At the PBE level, Sr3Ni2O5 (No. 71) (ε_biax = +2.4% in the (100) plane) shows a lattice constant a of 3.526 Å, a lattice constant b of 3.916 Å, a lattice constant c of 20.86 Å, a density of 5.306 g/cm³, a mean distance to the nearest neighbour of 2.144 Å and a shortest distance from Ni to its first shell of neighbours of 1.948 Å.

According to PBE+U, Gd2Au7AlP3 (No. 119) has a magnetic moment of 0.00 μB per atom.

At the PBEsol level, W2Nb2C3 (No. 139) shows a density of 11.87 g/cm³, a mean distance to the nearest neighbour of 2.128 Å, a lattice constant a of 4.341 Å, a lattice constant c of 8.750 Å and a mean distance from the W site to its 5 nearest neighbours of 2.153 Å.

At the PBE level, a free-standing 2D crystal of WS2 (both in-plane lattice constants changed by +3%) shows an energy relative to the unstrained cell of 28.67 meV/atom and a mean in-plane stress, positive in tension of 4.943 N/m.

When HfSiO4 (I41/amd) is measured, the volume is 10.73 Å³/atom (diffraction). At the PBE level, HfSiO4 (No. 26) shows a volume of 17.2 Å³ per atom.

According to rev-vdW-DF2, SbBN2 (No. 156) has a volume of 13.5 Å³ per atom.

According to LDA, a free-standing 2D crystal of MoReS4 has a lowest optical phonon at the zone centre (negative if imaginary) of 118.5 cm⁻¹.

According to PBEsol, ScGaBN3 (No. 164) has a calculated band gap of 0.69 eV.

According to r²SCAN, Cd3In (No. 221) has a density of states within about 0.2 eV of the Fermi level of 0.315 states/eV per atom, a mean Fermi velocity of 14.24 10⁵ m/s, an elastic constant C11 of 80.54 GPa, an elastic constant C12 of 35.09 GPa and an elastic constant C44 of -1.46 GPa.

According to rev-vdW-DF2, ZrMoS4 (No. 187) (ε_biax = +2% in the (0001) plane) has a volume of 20.5 Å³ per atom.

At the PBEsol level, HfZr4V2N7 (No. 8) (ε_biax = -1% in the (001) plane) shows a longest distance from Hf to its first shell of neighbours of 2.321 Å and a strain normal to the (001) plane of 0.649 %.

At the PBE level, HfSc3N4 (No. 221) ([001] axis strained uniaxially by +1.5%) shows a volume of 11.6 Å³ per atom.